NiIr₃Ge₄ (Pm, monoclinic) by MACE-MPA-0 (machine-learned potential) → atomic volume 15.4 Å³/atom
AlCu (Cmcm, orthorhombic) by N12 → heat of formation -0.15 eV per atom; vs expt.: AlCu (η2, C2/m): formation enthalpy = -39.9 kJ/mol
RuRh4Ni5 (P3m1) by PET-OMat-S (machine-learned potential) → lowest zone-centre optic mode frequency (negative when imaginary) 38.87 cm⁻¹
ordered Pb₃Zn₂Se₂Te₀.₅S₂.₅ (Pm, monoclinic) by r²SCAN → heat of formation -0.67 eV per atom
Al₂CuAgS₄ (I4̄2m, tetragonal) by WC → directionally averaged hole effective mass (harmonic mean) 0.582 mₑ
cubic zirconium nitride by optB86b-vdW → DOS within ~0.2 eV of E_F 0.334 states/eV per atom, Fermi velocity averaged over the Fermi surface 10.17 10⁵ m/s
ZnTe (R-3m) by rev-vdW-DF2 → atomic volume 28.1 Å³/atom; vs expt.: ZnTe (F-43m): volume = 28.22 Å³/atom (diffraction)
Na2ThSb2 (P-3m1) by SOGGA11 → atomic volume 32.6 Å³/atom
VCu₂NaS₄ (P4̄2m, tetragonal), uniaxially strained by +2.4% along [110], zero transverse strain by TM (remark: doubtful) → directionally averaged hole effective mass (harmonic mean) 0.863 mₑ
MnGa2Al6 (P-62m) by PBEsol+DMFT → largest long-lived d-shell local moment in the paramagnetic state 0.275 μB, maximum instantaneous local moment of a d shell 1.845 μB, quasi-particle mass in units of the bare band mass 1.134
manganese hexafluorotitanate (MnTiF₆) (R3̄, rhombohedral) by GGA-PBEsol → mass per unit volume 3.097 g/cm3, average distance from each atom to its closest neighbor 1.901 angstrom, cell parameter a 5.424 angstrom, c-axis lattice parameter 13.69 angstrom, Ti-site bond length averaged over the 6 nearest neighbours 1.876 angstrom; vs expt.: MnTiF6 (VF3 type, R-3c): density = 3.09 g/cm³ (powder, X-ray density)
WSnBa₂S₆ (Pmn2₁, orthorhombic) by LAK → calculated direct band gap 0.521 eV
PdBa₄ (Fdd2, orthorhombic) by GGA-PBEsol → heat of formation -0.25 eV per atom
ordered Ba₀.₅Sr₀.₅In₂O₄ (Pm, monoclinic) by GGA-PBEsol → atomic volume 15.2 Å³/atom
AgNiBa₄O₈ (Cmmm, orthorhombic), -1% [100] uniaxial strain by r²SCAN → cell parameter a 5.695 angstrom, b lattice parameter 13.04 angstrom, c-axis lattice parameter 5.774 angstrom, mass per unit volume 6.536 g/cm3, average distance from each atom to its closest neighbor 2.163 angstrom, shortest center-to-vertex distance in the Ba coordination polyhedron 2.641 angstrom
Bi₂SiN₂O₂ (P3̄m1, trigonal) by DFT-LDA → atomic volume 16.2 Å³/atom